How well do first-principles methods describe CuGaC4N4 (P-43m)?

Lattice constant a: calculated: r²SCAN 5.811 Å; HSE 5.867 Å | expt.: 5.729 Å (X-ray powder diffraction)